At the DFT (PBE) level, hexagonal WRh₃ in P6₃/mmc, no. 194 shows a volume of 14 Å³/atom. Experiment gives it a volume of 14.00 Å³/atom (diffraction).
At the WC level, the (001) surface of rock-salt YBi in Fm-3m (9.4 Å film) (remark: doubtful: it includes the strain energy of another functional's geometry) shows a surface energy of 0.6 J/m2.
At the MS2 level, the (001) face of cubic GeSb in Fm3̄m, no. 225 (slab thickness = 11.4 Å) shows a density of states within about 0.2 eV of the Fermi level of 0.452 states/eV per atom.
At the GFN1-xTB (tight binding) level, monoclinic Si₄GeC₃ in Pm, no. 6 shows a volume of 14 Å³/atom.
According to DFT (PBE), monoclinic Ti₆CN₅ in P2/m, no. 10 has a density of states within about 0.4 eV of the Fermi level of 0.392 states/eV per atom.
According to DFT (r2SCAN), a neutral N vacancy (site 2 of 3) in Zr2Ti2CN3 in R3m (32-atom cell, from the pure elements) has a formation energy of 3.3 eV.
At the DFT (r2SCAN) level, the (010) face of orthorhombic WMn in Cmm2, no. 35 (slab thickness = 4.2 Å) (remark: doubtful) shows a work function of 4.8 eV.
At the DFT (PBEsol) level, orthorhombic K₄PbI₆ in Pbam, no. 55 shows a volume of 41 Å³/atom.
According to DFT (PBEsol), a neutral Al-site vacancy (V_Al) (site 5 of 6) in trigonal InAl₃N₄ in P3m1, no. 156 (calculated in a cell of 48 atoms) (remark: doubtful: the moment doesn't fit the electron count, so bands are partly filled on this k-mesh) has a net spin moment of the cell of 2.833 μB and a largest spin moment on one atom of 0.459 μB.
At the HSE06@PBE level, a two-dimensional (2D) nanosheet of rhombohedral LaI₃ in R3̄, no. 148 (number of layers: 2) shows an electron affinity of 2.4 eV.
At the DFT (LDA) level, orthorhombic HfZrTi₆N₈ in Amm2, no. 38 shows a density of states within about 0.4 eV of the Fermi level of 0.405 states/eV per atom.
According to DFT (PBE), the (112̄0) face of trigonal Ga₂AlPSb₂ in P3m1, no. 156 (slab thickness = 6.3 Å) has an electron affinity of 4.7 eV.
According to PET-OMAD-S (machine-learned potential), monoclinic WMo₃Te₄SSe₃ in Pm, no. 6 (remark: doubtful: it includes the strain energy of another functional's geometry) has a formation energy of -0.5 eV/atom.
According to r2SCAN+rVV10, the (010) surface of PbSO3 in P21/m (8.0 Å film) (remark: doubtful: it includes the strain energy of another functional's geometry) has a surface energy of 0.6 J/m2.
According to DFT (PBEsol), monoclinic Zr₂TiNbSi₄ in Pm, no. 6 has a computed band gap of 0.0 eV.
At the DFT (r2SCAN) level, tetragonal Pt₅Rh₃ in I4/mmm, no. 139 (-0.5% biaxial strain in the (001) plane) shows a density of states within about 0.4 eV of the Fermi level of 1.529 states/eV per atom.